Simulation summary

## Cs2ThI6, (111) film, about 14 Å thick (on the ordered crystal's own axes), with Br for the outermost I
r2SCAN results
CBM depth below vacuum: 2.3 eV

## triclinic Ag3As2O8 (P-1, triclinic), neutral Li interstitial, 26-atom supercell
optPBE-vdW results
density of electronic states g(E) within roughly 0.4 eV on either side of the Fermi level: 0.311 states/eV per atom

## orthorhombic MnFe6Ga6 (Immm, orthorhombic), neutral Ga vacancy defect (10-fold site), 26-atom supercell
PBEsol results
density of electronic states g(E) within roughly 0.4 eV on either side of the Fermi level: 0.599 states/eV per atom
degree of spin polarisation around EF: -11.14 %
net spin magnetization integrated over the cell: 28.24 μ_B
maximum site-projected spin moment: 3.603 μ_B

## rhombohedral ZrNb2CrC4(11-20) surface (R3m, rhombohedral), 4.7 Å thin film
r2SCAN results
remark: doubtful
surface energy per unit area: 3.2 J/m²

## tetragonal RbMgSb (P4/nmm, tetragonal), neutral Sb vacancy defect, 48-atom supercell
PBEsol results
remark: doubtful
net spin magnetization integrated over the cell: 0.483 μ_B
maximum site-projected spin moment: 0.023 μ_B

## hexagonal Zr5Ge3 (P63/mcm, hexagonal), Cr-for-Ge substitution, 8.33% Cr-doped
HSE06 results
density of electronic states g(E) within roughly 0.4 eV on either side of the Fermi level: 0.433 states/eV per atom

## rhombohedral Ta2VN3 (R32, rhombohedral)
r2SCAN results
volume: 10 Å^3/atom

## NbWMo2 (P4/mmm), neutral W vacancy, 32-atom cell
HISS results
density of electronic states g(E) within roughly 0.4 eV on either side of the Fermi level: 0.497 states/eV per atom

## orthorhombic K2PtTe2 (Immm, orthorhombic)
MS-PBEl results
remark: doubtful
electron band mass: 0.40 m_0

## hexagonal ScAu5(10-10) surface (P-62m, hexagonal), 13.0 Å thin film
SG4 results
density of electronic states g(E) within roughly 0.2 eV on either side of the Fermi level: 0.451 states/eV per atom

## CaAl2B2O7 (R32), Cd substituting for Al, 1 in 8
PBEsol results
net spin magnetization integrated over the cell: 1 μ_B
maximum site-projected spin moment: 0.343 μ_B

## tetragonal YCo4Sn2Ge4 (I-42m, tetragonal)
PBEsol results
bulk modulus: 136 GPa

## Cd4ZnHgS6 (Cm)
PBEsol results
bulk modulus: 64 GPa

## Y2RhSn (P21/m), (010) surface, 5.8 Å film
r²SCAN+SOC results
density of electronic states g(E) within roughly 0.2 eV on either side of the Fermi level: 0.597 states/eV per atom

## hexagonal Mg3La3PdIn2 (P-62m, hexagonal)
HSE06 results
remark: doubtful: it includes the strain energy of another functional's geometry
formation energy from the elements: -0.6 eV per atom

## trigonal magnesium orthogermanate (P-3m1, trigonal)
PBEsol results
bulk modulus: 113 GPa
measured: Mg2GeO4 (Pnma): bulk modulus 124.6 GPa (powder, synchrotron XRD in a diamond-anvil cell)

## Hf3Zr2S4Se6 (Cm)
sX-LDA results
theoretical Eg (direct): 1.009 eV

## trigonal silicon carbide (P3m1, trigonal), Be-for-Si substitution (site 1 of 5), 5% Be-doped
r2SCAN results
power reflection coefficient at 589 nm: 12.46 %
refractive index at a wavelength of 589 nm: 2.079
optical constant k at λ = 589 nm: 0.141
refractive index at a wavelength of 193 nm: 3.721
optical constant k at λ = 193 nm: 1.081

## hexagonal La3CuSiS7 (P63, hexagonal), Cl-for-S substitution (site 3 of 3), substitution level 1/28
PBEsol results
energy of substitution: 0.7 eV

## La2MnNiO6 (P21/c), (010) surface, 8.1 Å film
r²SCAN+rVV10 results
CBM depth below vacuum: 4.6 eV

## tetragonal Ir3Rh5(110) surface (P4/mmm, tetragonal), 9.5 Å thin film
optB88-vdW results
remark: doubtful
density of electronic states g(E) within roughly 0.2 eV on either side of the Fermi level: 1.391 states/eV per atom

## tetragonal Ti2MoPd (P4/mmm, tetragonal), Mn-for-Mo substitution, substitution level 1/8
MS-PBEl results
energy of substitution: -0.1 eV

## LaYSeS (R3m), (11-20) surface, 4.0 Å film
HSE06 results
density of electronic states g(E) within roughly 0.2 eV on either side of the Fermi level: 0.653 states/eV per atom

## LiLa2FeO6 (R-3), Te substituting for Fe, 1 in 4
TASK results
remark: not the ground state
net spin magnetization integrated over the cell: 10 μ_B
maximum site-projected spin moment: 3.069 μ_B